{"compound": "monoclinic Ge3Si3N8", "space_group": "No. 5", "system": "uniaxial strain ε = -0.5% along [100]", "method": "HSE06@PBE", "calculated bandgap energy [eV]": 4.23}
{"compound": "orthorhombic WMo3Te8", "space_group": "No. 25", "method": "rVV10", "V/N [Å3/atom]": 26.6}
{"compound": "orthorhombic BaGe", "space_group": "No. 63", "experimental value": "a = 5.057, b = 11.942, c = 4.299 Å (diffraction, on the paper's own axes)", "method": "PBE", "mass per unit volume [g/cm³]": 5.160, "mean NN distance [Å]": 3.073, "length of lattice vector a [Å]": 5.092, "b lattice parameter [Å]": 12.21, "cell parameter along the c axis [Å]": 4.345, "average distance from the Ba site to its 7 nearest neighbors [Å]": 3.511}
{"compound": "orthorhombic SnSiO4", "space_group": "No. 65", "method": "PET-OMat-S (machine-learned potential)", "V/N [Å3/atom]": 10.2}
{"compound": "rhombohedral Sn2Si5C2Ge5", "space_group": "No. 160", "system": "uniaxial strain ε = -2% along [0001]", "method": "PBE", "length of lattice vector a [Å]": 3.861, "cell parameter along the c axis [Å]": 65.54, "mass per unit volume [g/cm³]": 4.503, "mean NN distance [Å]": 2.268, "d_min(Si–first shell) [Å]": 1.896, "longest Si–X distance (X = first-shell neighbor) [Å]": 2.390}
{"compound": "orthorhombic PbGeSiN4", "space_group": "No. 24", "system": "keeping the SnGeSiN4 lattice", "method": "HSE06@PBE", "calculated lowest direct bandgap [eV]": 2.077}
{"compound": "monoclinic MnVO4", "space_group": "No. 14", "system": "+2.4% (010) biaxial strain", "method": "LDA", "density of electronic states g(E) within roughly 0.4 eV on either side of the Fermi level [states/eV per atom]": 0.488, "degree of spin polarisation around E_F [%]": 13.32, "largest on-site spin moment [Bohr magnetons]": 2.884}
{"compound": "Ta3Nb5N8", "space_group": "P3m1", "method": "PET-OMat-S (machine-learned potential)", "bulk elastic modulus [GPa]": 327}
{"compound": "monoclinic CoNiGeSi", "space_group": "No. 11", "system": "-2% (010) biaxial strain", "method": "PBE", "density of electronic states g(E) within roughly 0.2 eV on either side of the Fermi level [states/eV per atom]": 0.333}
{"compound": "monoclinic ZrTiO4", "space_group": "No. 11", "system": "under 6 GPa pressure", "experimental value": "ZrTiO4 (alloy, Pbcn) at ambient pressure: band gap = 3.65 eV (diffuse reflectance at room temperature)", "method": "GLLB-SC", "calculated lowest direct bandgap [eV]": 5.123}
{"compound": "ZnGeN2", "space_group": "R3m", "system": "-0.8% biaxial strain in the (0001) plane", "experimental value": "ZnGeN2 (Pna21): band gap = 3.4 eV (vapor-liquid-solid grown, photoluminescence)", "method": "PBEsol0", "calculated bandgap energy [eV]": 1.24}
{"compound": "rhombohedral Hf6TaC4N3", "space_group": "No. 160", "method": "PET-OMat-S (machine-learned potential)", "lowest zone-center optical phonon frequency (negative if imaginary) [cm-1]": 60.12}